Calculated properties

With EV93, we obtain for hexagonal NaGaAsH (space group P6₃mc) a calculated smallest direct gap of 1.714 eV.

Calculations on orthorhombic Bi₂GeO₅ (space group Cmc2₁) with PBEsol yield a calculated smallest direct gap of 2.509 eV. In experiments on Bi2GeO5 (orthorhombic, Cmc21), the optical gap is 3.35 eV (powder, nanostructure, from absorption edge near 370 nm, nanosheet microflowers, UV-vis diffuse reflectance).

With HSE06, we obtain for orthorhombic Ag₃PSe₄ (space group Pmn2₁) (under biaxial strain of -3% in the (001) plane) (remark: doubtful: this method may have relaxed the cell to another structure than the given one) a calculated smallest direct gap of 1.348 eV, an energy relative to the unstrained cell of 9.091 meV/atom and a mean in-plane stress, positive in tension of -1.843 GPa.

Calculations on rhombohedral strontium lanthanum hafnium oxide SrLa₂HfO₆ (space group R-3) with r2SCAN yield a calculated smallest direct gap of 4.895 eV.

Calculations on Tl3SeO4F (space group I4/mcm) with HSE06 yield a calculated smallest direct gap of 4.269 eV.

Calculations on tetragonal Cd₄SSe₂Te (space group P-4m2) with ωB97X yield a calculated smallest direct gap of 5.682 eV.

Calculations on monoclinic niobium pentoxide (Nb₂O₅) (space group C2/m) (shear strain of +3.38% between the [100] and [010] directions) with HSE06 yield a calculated smallest direct gap of 4.273 eV, a hole mass (harmonic mean over directions) of 1.182 m_e, an energy relative to the unstrained cell of 2.417 meV/atom and a shear stress of 1.296 GPa. As measured, unstrained Nb2O5 (orthorhombic T-phase, Pbam) has a band gap of 3.42 eV (powder, UV-vis spectroscopy).

Calculations on Pb3ZnTe4 (space group R-3m) (on the lattice of Pb3CdTe4) with HSE06 yield a calculated smallest direct gap of 0.988 eV.

Calculations on Sr2ZrHfO6 (space group Fm-3m) (on the lattice of Sr2ZrTiO6) with HSE06 yield a calculated smallest direct gap of 5.271 eV.

With rVV10, we obtain for C8O4S2 (space group Pnnm) a calculated smallest direct gap of 1.277 eV.

With GW (G₀W₀@PBEsol), we obtain for trigonal SnZnSSe (space group P3m1) (under biaxial strain of +3% in the (0001) plane) a calculated smallest direct gap of 1.024 eV.

Calculations on rhombohedral lutetium oxyfluoride (LuOF) (space group R-3m) with r²SCAN-L yield a calculated smallest direct gap of 5.401 eV.

Calculations on C2H6N10S2 (space group P-1) (-0.5% biaxial strain in the (001) plane) with optB88-vdW yield a calculated smallest direct gap of 2.344 eV.

With HSE06+D3(BJ), we obtain for hexagonal Ga₂Br₃I₃ (space group P-6) (at 3 GPa) a calculated smallest direct gap of 2.964 eV.

Calculations on orthorhombic sodium telluride NaTe (space group Pbam) with HSE06 yield a calculated smallest direct gap of 0.819 eV.

With r2SCAN, we obtain for rhombohedral SnGeSeTe (space group R3m) a calculated smallest direct gap of 0.445 eV.

Calculations on orthorhombic lutetium niobium oxide Lu₃NbO₇ (space group Cmcm) with DD-RSH-CAM+SOC yield a calculated smallest direct gap of 5.478 eV. In the lab, Lu3NbO7 (alloy, Fm-3m) shows a band gap of 3.8 eV (absorption edge in optical transmission).

Calculations on orthorhombic scandium niobate (ScNbO₄) (space group Cmmm) (+1.6% [100] uniaxial strain) with HSE06 yield a calculated smallest direct gap of 3.688 eV and a hole mass (harmonic mean over directions) of 2.019 m_e. Measurements on unstrained ScNbO4 (monoclinic wolframite-type, P2/c) find a band gap of 4.8 eV (powder, UV-vis diffuse reflectance).

Calculations on tetragonal AgCdSbS₄ (space group I-4) (lattice parameters set to AgCdPS₄ values) with HSE06 yield a calculated smallest direct gap of 2.447 eV and a hole mass (harmonic mean over directions) of 0.887 m_e.

Calculations on triclinic C₁₈H₁₀Cl₂O₂S₂ (space group P-1) (at 2 GPa) with SG4 yield a calculated smallest direct gap of 1.192 eV. In experiments on C18H10Cl2O2S2 (P-1) at ambient pressure, the optical gap is 2.08 eV (295 K, optical spectroscopy).

With r²SCAN+D3(BJ), we obtain for trigonal InGa₂TeSe₂ (space group P3m1) (at 1.5 GPa) a calculated smallest direct gap of 0.538 eV.

With B3PW91, we obtain for rhombohedral Ga₃AlN₃P (space group R3m) (biaxially strained by -1.5% in the (0001) plane, cell otherwise fixed) a calculated smallest direct gap of 1.284 eV.

With HSE06, we obtain for trigonal gallium aluminum arsenide GaAlAs₂ (space group P3m1) a calculated smallest direct gap of 1.622 eV and a hole mass (harmonic mean over directions) of 0.224 m_e.

With HSE06, we obtain for SrAuTeF (space group P4/nmm) a calculated smallest direct gap of 1.429 eV and a hole mass (harmonic mean over directions) of 0.438 m_e.